Co$_8$Mo$_2$NbTa [P3m1] (+2% [1-100] uniaxial strain, lateral dimensions fixed) was studied in r²SCAN (remark: doubtful), where its net spin moment equals 1.24 μB per atom.
NiCrLa$_2$O$_6$ [R-3] was studied in r²SCAN+rVV10, where its net spin moment equals 0.40 μB per atom.
CrWTaN$_3$ [P-6] was studied in r²SCAN, where its net spin moment equals 0.36 μB per atom.
As measured, PtNi (disordered, Fm-3m) has a saturation moment per atom of 0.25 μB (disordered, vibrating sample magnetometer). Within GGA-PBE, PtNi [R-3m] is found to have a net spin moment of 0.49 μB per atom.
Within GGA-PBEsol, NiCoRu [P2$_1$/m] (biaxially strained by +1.5% in the (100) plane) is found to have a net spin moment of 0.52 μB per atom.
Within GGA-PBEsol, CdMnSe2 [C2/m] (-1% biaxial strain in the (010) plane) is found to have a net spin moment of 0.00 μB per atom.
TaVO$_4$ [I-4m2] (AFM stacking of FM (101) layers) was studied in r²SCAN, where its net spin moment equals 0.00 μB per atom.
Within GGA-PBEsol, NiCo$_2$Ag [Pmm2] is found to have a net spin moment of 1.05 μB per atom.
Co4Zr2Si5 [Ibam] was studied in GGA-PBE, where its net spin moment equals 0.00 μB per atom.
Within GGA-PBE, Ta6Cr3Ni3C2 [Imm2] is found to have a net spin moment of 0.00 μB per atom.
Within HSEsol, CsCl-type cobalt monosilicide [Pm-3m] is found to have a net spin moment of 0.47 μB per atom.
Within r²SCAN+rVV10, VBiAs$_2$Cl$_2$ [Pm] (same cell size and shape as LuVAs$_2$Cl$_2$) is found to have a net spin moment of 0.34 μB per atom.
Na$_2$MnP$_2$O$_7$ (sodium manganese pyrophosphate) [Imma] was studied in r²SCAN, where its net spin moment equals 0.00 μB per atom.
Within GGA-PBE, Eu2STe [P4/mmm] (+2% uniaxial strain along [001], other dimensions held) is found to have a net spin moment of 3.49 μB per atom.
CoGdCa$_3$O$_6$ [R-3c] was studied in PBE+U, where its net spin moment equals 0.64 μB per atom.
FeCuCa$_2$O$_4$ [P4/mmm] ((001) in-plane biaxial strain of +3.6%, no out-of-plane cell relaxation) was studied in RPBE, where its net spin moment equals 0.45 μB per atom.
HgMnNi$_2$ [Fm-3m] was studied in GGA-PBEsol, where its net spin moment equals 1.11 μB per atom.
SnZnCu$_2$O$_4$ [P-3m1] was studied in GGA-PBEsol, where its net spin moment equals 0.00 μB per atom.
SbVSe$_4$ [P-6m2] (biaxially strained by +3% in the (11-20) plane) was studied in LDA, where its net spin moment equals 0.15 μB per atom.
CoFeMo$_4$B$_4$ [P4/m] (biaxially strained by -2% in the (110) plane) was studied in PW91, where its net spin moment equals 0.19 μB per atom.
cubic perovskite potassium nickel trifluoride ((001) in-plane biaxial strain of +1.5%, no out-of-plane cell relaxation) was studied in GGA-PBEsol (remark: not the ground state), where its net spin moment equals 0.40 μB per atom.
In experiments on FeNi3 (Pm-3m), the saturation moment per atom is 1.183 μB (magnetic induction). FeNi$_3$ [R-3m] was studied in LDA, where its net spin moment equals 1.00 μB per atom.
NiCo$_7$Fe$_8$ [P4/mmm] was studied in GGA-PBEsol, where its net spin moment equals 2.25 μB per atom.
Within GGA-PBEsol, PdCo$_3$ [P-3m1] (+3% [0001] uniaxial strain, lateral dimensions fixed) is found to have a net spin moment of 1.33 μB per atom.